Computed values

Cd₅SeTe₄ (Cm) | HSE06@PBE | computed widest gap near the Fermi level: 1.036 eV | computed gap between filled and empty levels: 1.036 eV; vs expt.: Cd5SeTe4 (alloy, F-43m): band gap = 1.43 eV (photoluminescence)
wurtzite boron phosphide (P6₃mc), (101̄0) surface, 13.8 Å film | WC | ionization energy: 4.76 eV
GeSi3C3Sn (R3m), (11-20) surface, 8.4 Å film | DFT (PBE) | ionization energy: 4.36 eV
LaLuAl2O6 (Imm2) | LAK (remark: doubtful) | hole mass (harmonic mean over directions): 1.036 m_e